First-principles data

Within PBEsol, orthorhombic GaB4N3P2 in Imm2 is found to have a hole mass (harmonic mean over directions) of 0.396 m_e, a shear modulus (Hill average) of 129.9 GPa, a Young's modulus (Hill average) of 321.9 GPa, a Poisson's ratio (Hill average) of 0.239 and a Vickers hardness (empirical estimate) of 19.61 GPa. Within PBEsol, Ge2CdS2Te in P3m1 is found to have a lowest optical phonon at the zone centre (negative if imaginary) of 36.61 cm⁻¹. orthorhombic BaSi2 (-2% uniaxial strain along [010]) was studied in PBEsol+D3, where its calculated smallest direct gap equals 0.901 eV. In experiments on BaSi2 (Pnma), the smallest direct gap is 1.39 eV (film, 500 nm, 295 K, direct absorption edge from photocurrent spectrum). Within WC, orthorhombic Zn3STe2 in Imm2 is found to have a calculated band gap of 0.93 eV. Within r2SCAN, orthorhombic MgSb2 in Pna21 is found to have a formation energy of -0.22 eV/atom. Al5As2P3 in R3m (+1.5% biaxial strain in the (0001) plane) was studied in LDA, where its volume equals 21.5 Å³/atom. Within PET-OMAD-S (machine-learned potential), tetragonal SrCa2Zn3 in P4/mmm is found to have a bulk modulus of 34 GPa. hexagonal AuAl6Si2 in P-62m was studied in r2SCAN, where its density equals 4.628 g/cm³, its mean distance to the nearest neighbour equals 2.563 Å, its lattice constant a equals 6.633 Å, its lattice constant c equals 3.908 Å and its mean distance from the Au site to its 9 nearest neighbours equals 2.631 Å. monoclinic C2H6Zn in P21/c (at 1 GPa) was studied in BLYP+D3, where its calculated smallest direct gap equals 4.710 eV. LaGaO3 in P63/mmc was studied in r2SCAN, where its lowest optical phonon at the zone centre (negative if imaginary) equals 44.27 cm⁻¹, its mean electronic relative permittivity equals 4.119, its long-wavelength refractive index (mean over directions) equals 2.030 and its birefringence (extraordinary less ordinary index) equals -0.018. Within LDA, tetragonal ordered Hf1.5Zr0.5ZnIn in I4mm (remark: doubtful: it includes the strain energy of another functional's geometry) is found to have an energy of mixing from Zr2ZnIn and Hf2ZnIn in the P4/mmm structure of -1.457 meV/atom. Within PET-OMat-S (machine-learned potential), monoclinic Ba3In2As3P in C2 (at 2 GPa) is found to have a volume of 31.2 Å³/atom.